Computed values

Task: estimate the r²SCAN+SOC result for tetragonal Ag6ZnGa in P4/mmm.
Answer: D(E) averaged from about 0.2 eV below to about 0.2 eV above EF 0.306 states/eV per atom

Q: What does mBJ give for GeZrO3 in Pm-3m?
A: The theoretical smallest direct gap is 2.593 eV.

Q: What does DFT-r2SCAN give for RhCu7 in Fm-3m (-2% biaxial strain in the (001) plane)?
A: The D(E) averaged from about 0.2 eV below to about 0.2 eV above EF is 0.416 states/eV per atom, the E(ε) − E(0) is 4.775 meV atom⁻¹ and the average in-plane stress (tensile positive) is -3.514 GPa.

Task: estimate the PET-OMat-S (machine-learned potential) result for tetragonal FePtPdNi5 in P4/mmm.
Answer: single-crystal elastic constant C44 115.7 GPa, Poisson's ratio (Hill) 0.310, longitudinal wave speed cL in a polycrystal 5.218 km/s, transverse sound velocity vt of the polycrystalline aggregate 2.739 km/s and θD from elastic constants 396.5 K

Q: What does EAM (force field) give for orthorhombic Ag5Al4 in Immm (biaxial ε∥ = +1.2%, (010) plane)?
A: The E(ε) − E(0) is 2.114 meV atom⁻¹ and the average in-plane stress (tensile positive) is 1.631 GPa.

Task: estimate the DFT-PBEsol result for U3Si in I4/mcm.
Answer: enthalpy of formation -0.24 eV per atom
As measured, it has a formation enthalpy of -22 kcal/mol (298 K).

Q: What does DFT-r2SCAN give for trigonal VRu2TiN4 in P3m1?
A: The volume is 9.7 Å³/atom.

Q: What does DFT-PBEsol give for LiLuNiPb in F-43m?
A: The mh* (harmonic average over directions) is 0.241 m_0, the G_VRH is 56.20 GPa, the isotropic Young's modulus in the Voigt–Reuss–Hill (VRH) scheme is 138.5 GPa, the single-crystal elastic constant C11 is 144.5 GPa and the single-crystal elastic constant C12 is 56.97 GPa.

Q: What does DFT (LDA) give for Pd2CoNiGe2 in P-4m2?
A: The D(E) averaged from about 0.2 eV below to about 0.2 eV above EF is 0.427 states/eV per atom.

Q: What does DFT-HSE06 give for orthorhombic BaFeN3 in Pmc21?
A: The theoretical band-gap energy is 0.00 eV.

Q: What does DD-PBE0 give for trigonal IrSeF in P3m1 (at the lattice parameters of IrSF)?
A: The theoretical smallest direct gap is 2.507 eV.

Task: estimate the AM05 result for tetragonal Ga2Al4P3Sb3 in P-4m2 (ordered, space group P-4m2, 22% unlike pairs).
Answer: volume 24.8 Å³/atom

Q: What does SevenNet-0 (machine-learned potential) give for Be3ZnS2Te2 in P3m1?
A: The G_VRH is 15.75 GPa, the isotropic Young's modulus in the Voigt–Reuss–Hill (VRH) scheme is 43.30 GPa, the single-crystal elastic constant C11 is 69.23 GPa, the single-crystal elastic constant C12 is 47.78 GPa, the single-crystal elastic constant C13 is 45.42 GPa and the single-crystal elastic constant C33 is 113.0 GPa.

Task: estimate the r²SCAN0 result for trigonal PbV2O6 in P-31m.
Answer: theoretical band-gap energy 2.16 eV
When PbV2O6 (Pnma) is measured, the band gap is 2.6 eV.

Task: estimate the DFT (LDA) result for triclinic C20H17ClN2O4 in P1 (at 4.5 gigapascals) (remark: doubtful).
Answer: electron effective mass 4.58 m_0

Task: estimate the MS-B86bl result for ZrOs2Sn in Fm-3m.
Answer: mh* (harmonic average over directions) 0.143 m_0

Q: What does GLLB-SC give for triclinic ordered Al0.5Ga0.5PTe2Se2 in P1?
A: The electron effective mass is 0.65 m_0.

Task: estimate the DFT-r2SCAN result for tetragonal In4MnPd5 in P4/mmm (remark: not the ground state).
Answer: mass density 10.25 g/cm^3, average nearest-neighbor distance 2.794 Å, cell parameter a 3.245 Å, c 16.10 Å and average distance from the In site to the atoms in its nearest-neighbour shell 2.981 Å

Task: estimate the HLE16 result for tetragonal CSe2 in P42/mnm (0.5 GPa, relaxed from P42/mnm).
Answer: theoretical band-gap energy 2.62 eV

Q: What does AM05 give for cubic CaSiO3 perovskite?
A: The volume is 9.2 Å³/atom.
When CaSiO3 (P-1) is measured, the volume is 12.56 Å³/atom (diffraction).

Task: estimate the DFT-PBEsol result for monoclinic Y5Pt4 in C2/m.
Answer: volume 23.3 Å³/atom

Task: estimate the rigid-ion Morse (force field) result for Ba2ZrGeO6 in P4/mmm (remark: without LO-TO splitting).
Answer: highest-frequency Γ mode without LO–TO splitting 862 1/cm

Task: estimate the DFT-PBEsol result for tetragonal ordered Ba0.25Sr0.25Ca0.5Te2 in P422.
Answer: enthalpy of formation -1.11 eV per atom

Q: What does PET-OMAD-S (machine-learned potential) give for monoclinic ordered GeSe0.25Te0.75 in Cm?
A: The lowest ω_opt(Γ) (< 0 if imaginary) is 56.42 1/cm.

Task: estimate the DFT-HSE06 result for VCo3 in Pm-3m.
Answer: D(E) averaged from about 0.2 eV below to about 0.2 eV above EF 0.296 states/eV per atom and mean Fermi speed 5.112 10⁵ m/s

Task: estimate the DFT-PBEsol result for tetragonal MgScAl6 in P4/mmm (biaxial ε∥ = +1%, (001) plane).
Answer: D(E) averaged from about 0.2 eV below to about 0.2 eV above EF 0.432 states/eV per atom and average in-plane stress (tensile positive) 1.613 GPa

Q: What does GW (G₀W₀@PBEsol) give for orthorhombic Ba2Al2O5 in Immm?
A: The theoretical smallest direct gap is 4.306 eV.

Task: estimate the DFT (LDA) result for hexagonal CrCoGe in P-62m.
Answer: D(E) averaged from about 0.2 eV below to about 0.2 eV above EF 1.070 states/eV per atom, spin polarization P close to the Fermi level 28.01 % and largest atomic spin magnetic moment 1.736 μ_B

Q: What does DFT-r2SCAN give for BaSn2 in Pnma?
A: The volume is 37.3 Å³/atom.
Measurements on BaSn2 (P-3m1) find a volume of 34.65 Å³/atom (293 K, diffraction).

Q: What does PET-OMat-S (machine-learned potential) give for SnPtSe4 in Imma?
A: The enthalpy of formation is -0.39 eV per atom.

Q: What does PET-OMat-S (machine-learned potential) give for cubic MgIrRhAl in F-43m?
A: The volume is 14.2 Å³/atom.

Task: estimate the DFT-HSE06 result for cubic NiSe2 in Pa-3 (remark: doubtful: it includes the strain energy of another functional's geometry).
Answer: enthalpy of formation -0.20 eV per atom
Measurements on it find a formation enthalpy of -108.9 kJ/mol (298 K, quoted from Gmelin's Handbook of Inorganic Chemistry).